r2SCAN+rVV10 run on LaAuAl₃ [I4mm, no. 107] finished: formation energy = -0.71 eV/atom
r2SCAN+rVV10 run on NbAlCo₄ [F4̄3m, no. 216] finished: formation energy = -0.08 eV/atom
DFT-r2SCAN run on GdOF [P4/nmm] finished: formation energy = -4.00 eV/atom [measured: GdOF (R-3m): formation enthalpy -1201 kJ/mol (powder, 298 K, oxide melt drop solution calorimetry)]
MACE-MPA-0 (machine-learned potential) run on Li2LaYSe4 [P2/m] finished: formation energy = -1.72 eV/atom
optB88-vdW run on Mg₂LaInSi [I4mm, no. 107] finished: formation energy = -0.40 eV/atom
N12 run on B₃AlN₃As [Cm, no. 8] finished: formation energy = -0.54 eV/atom
DFT (LDA) run on Rb2TiCl6 [P-3m1] finished: formation energy = -2.08 eV/atom [measured: Rb2TiCl6 (Fm-3m): formation enthalpy -1767 kJ/mol]
r2SCAN+rVV10 run on barium orthosilicate (Ba₂SiO₄) [Fddd, no. 70] finished: formation energy = -3.22 eV/atom [measured: Ba2SiO4 (Pnma): formation enthalpy -549.03 kcal/mol (298 K)]
DFT-r2SCAN run on BaCaBiSbO₆ [R3, no. 146] finished: formation energy = -2.20 eV/atom
DFT (LDA) run on TiSi₂C₃ [Pmm2, no. 25] (remark: doubtful: it includes the strain energy of another functional's geometry) finished: formation energy = -0.09 eV/atom
DFT-r2SCAN run on Sr₂PdPtAg₂Ge₄ [C222, no. 21] finished: formation energy = -0.54 eV/atom
DFT-r2SCAN run on ordered Na₂Se₀.₂₅S₀.₇₅ [Pm3̄m, no. 221] finished: formation energy = -1.28 eV/atom
SevenNet-l3i5 (machine-learned potential) run on chalcopyrite zinc silicon nitride finished: formation energy = -0.82 eV/atom
DFT (LDA) run on YSc₂GaN₄ [Pm, no. 6] (remark: doubtful: it includes the strain energy of another functional's geometry) finished: formation energy = -1.68 eV/atom
DFT-PBEsol run on Mn2SiSe4 [Cmmm] finished: formation energy = -0.34 eV/atom
vdW-DF-C09 run on NiAu₃ [P6₃/mmc, no. 194] finished: formation energy = 0.13 eV/atom
DFT (LDA) run on MgHg₃S₃Te [Pmn2₁, no. 31] (remark: doubtful: it includes the strain energy of another functional's geometry) finished: formation energy = -0.50 eV/atom
r2SCAN+D3(BJ)+SOC run on Sc4InAlN6 [C2/m] finished: formation energy = -1.69 eV/atom
DFT (LDA) run on ordered Ge₀.₅Sn₀.₅S [Amm2, no. 38] finished: formation energy = -0.40 eV/atom
DFT-PBEsol run on MgHgZn₂S₄ [R3m, no. 160] finished: formation energy = -0.79 eV/atom
DFT-r2SCAN run on NaIrSSe [R3m, no. 160] finished: formation energy = -0.55 eV/atom
DFT (LDA) run on Ca₂Zn₄S₂TeSe₃ [C2, no. 5] (remark: doubtful: it includes the strain energy of another functional's geometry) finished: formation energy = -0.98 eV/atom
optB88-vdW run on Cu₂Si [R3̄m, no. 166] finished: formation energy = 0.12 eV/atom
DFT-r2SCAN run on SnGe3O8 [Immm] finished: formation energy = -1.79 eV/atom
DFT-PBEsol run on NaCuAl2O4 [R-3m], 1 + 1 superlattice finished: formation energy = -2.25 eV/atom
r2SCAN+rVV10 run on CoCuW₂P₄ [P3̄m1, no. 164] finished: formation energy = -0.37 eV/atom
DFT-r2SCAN run on CdHgZn2O4 [R3m] finished: formation energy = -1.10 eV/atom
vdW-DF-cx run on PbCl4 [I-42m] finished: formation energy = -0.72 eV/atom
DFT-HSE06 run on Y₂CuIn [P4/mmm, no. 123] (remark: doubtful: it includes the strain energy of another functional's geometry) finished: formation energy = -0.45 eV/atom
DFT-HSE06 run on La₆Al₂O [Fm3̄m, no. 225] finished: formation energy = -0.78 eV/atom
DFT-HSE06 run on Mo4CuPt3 [Amm2] finished: formation energy = -0.19 eV/atom
TM run on MgInSc2Ni [Cmcm] finished: formation energy = -0.33 eV/atom